{"compound": "BaTiO3", "space_group": "I4/m", "method": "DFT (r2SCAN)", "average volume per atom [A^3/atom]": 15.3, "lab value": "BaTiO3 (R3m): volume 12.84 Å³/atom (diffraction)"}
{"compound": "geikielite (magnesium metatitanate)", "space_group": "R-3", "system": "under 9 GPa", "method": "PET-OMAD-S+D3(BJ) (machine-learned potential)", "average volume per atom [A^3/atom]": 9.5, "lab value": "MgTiO3 (R-3) at ambient pressure: volume 10.25 Å³/atom (diffraction)"}
{"compound": "Na3SbO3", "space_group": "I-43m", "system": "at 9 GPa", "method": "MACE-MPA-0 (machine-learned potential)", "average volume per atom [A^3/atom]": 13.7}
{"compound": "silicon dioxide (SiO₂)", "space_group": "Pna2₁", "system": "uniaxial [001] strain of +1.6%", "method": "optB88-vdW", "average volume per atom [A^3/atom]": 13.3, "lab value": "unstrained SiO2 (P3221): volume 12.57 Å³/atom (diffraction)"}
{"compound": "Ag₆GaSn", "space_group": "Pmm2", "system": "biaxially strained by +1.5% in the (001) plane", "method": "PET-MAD-S 1.6 (machine-learned potential)", "average volume per atom [A^3/atom]": 18.1}
{"compound": "ordered Sn₀.₅Ge₀.₅O₂", "space_group": "Cmmm", "system": "uniaxial [100] strain of +1.6%", "method": "PET-MAD-S 1.6+D3(BJ) (machine-learned potential)", "average volume per atom [A^3/atom]": 10.7}
{"compound": "Sn2S3Se", "space_group": "Pmc21", "system": "+1% uniaxial strain along [010]", "method": "PBE+D3(BJ)", "average volume per atom [A^3/atom]": 23.6}
{"compound": "InGaAsSb", "space_group": "Pmm2", "system": "biaxially strained by +2.4% in the (001) plane", "method": "PBE+D3", "average volume per atom [A^3/atom]": 30.0}
{"compound": "MgZn₆O₇", "space_group": "R3m", "system": "biaxially strained by +2% in the (0001) plane", "method": "SevenNet-0+D3(BJ) (machine-learned potential)", "average volume per atom [A^3/atom]": 12.4}
{"compound": "InAlS3", "space_group": "Cm", "method": "revPBE+D3(BJ)", "average volume per atom [A^3/atom]": 19.8}
{"compound": "Sn₅CdO₆", "space_group": "P4mm", "method": "DFT (LDA)", "average volume per atom [A^3/atom]": 16.6}
{"compound": "zirconium diselenide (ZrSe₂)", "space_group": "P-3m1", "method": "PBE+rVV10L", "average volume per atom [A^3/atom]": 25.6}
{"compound": "Nb₃VSe₄Te₄", "space_group": "P3m1", "system": "biaxially strained by +3% in the (10-10) plane", "method": "PBE+D3(BJ)", "average volume per atom [A^3/atom]": 23.2}
{"compound": "NiAs-type nickel bismuthide", "method": "DFT (PBE)", "average volume per atom [A^3/atom]": 19.9}
{"compound": "NiAs-type titanium arsenide", "method": "DFT (LDA)", "average volume per atom [A^3/atom]": 16.6}
{"compound": "BiSb₃Te₆", "space_group": "R3m", "system": "uniaxial [1-100] strain of -3.6%", "method": "PBE+D3", "average volume per atom [A^3/atom]": 33.1}
{"compound": "Pt2CoNi2Al5", "space_group": "C2/m", "system": "-0.8% uniaxial strain along [010]", "method": "DFT (PBEsol)", "average volume per atom [A^3/atom]": 12.7}
{"compound": "Hf₃Co₃Ge₂Si", "space_group": "P-6", "method": "DFT (PBEsol)", "average volume per atom [A^3/atom]": 14.5}
{"compound": "Hf₂WMo₃N₆", "space_group": "P3m1", "system": "under 1.5 GPa", "method": "DFT (PBEsol)", "average volume per atom [A^3/atom]": 10.4}
{"compound": "CoCuGeSi", "space_group": "Pm", "method": "MACE-MPA-0 (machine-learned potential)", "average volume per atom [A^3/atom]": 13.3}
{"compound": "Cu5NiSn2", "space_group": "Pmm2", "system": "-1.2% uniaxial strain along [001]", "method": "DFT (PBEsol)", "average volume per atom [A^3/atom]": 13.5}
{"compound": "CoPtAl₆", "space_group": "P-6m2", "method": "RPBE", "average volume per atom [A^3/atom]": 15.5}
{"compound": "GeSi₂O₆", "space_group": "C2", "system": "biaxially strained by -0.75% in the (100) plane", "method": "PET-OMat-S (machine-learned potential)", "average volume per atom [A^3/atom]": 13.5}
{"compound": "bismuth antimonide (BiSb)", "space_group": "R3m", "method": "rVV10", "average volume per atom [A^3/atom]": 35.5}